First-principles data

## ordered MoS<sub>1.5</sub>Se<sub>0.5</sub> (P2<sub>1</sub>/m), two-dimensional structure, 1 layer thick
HSE06 results
calculated band-gap energy: 2.2 eV
measured: MoS1.5Se0.5 (alloy, P63/mmc): optical gap = 1.79 eV (1 layer, photoluminescence)

## V<sub>2</sub>CB (110) (P4/mmm), film thickness 6.3 Å
PBE results
E<sub>vac</sub> − E<sub>F</sub>: 4.6 eV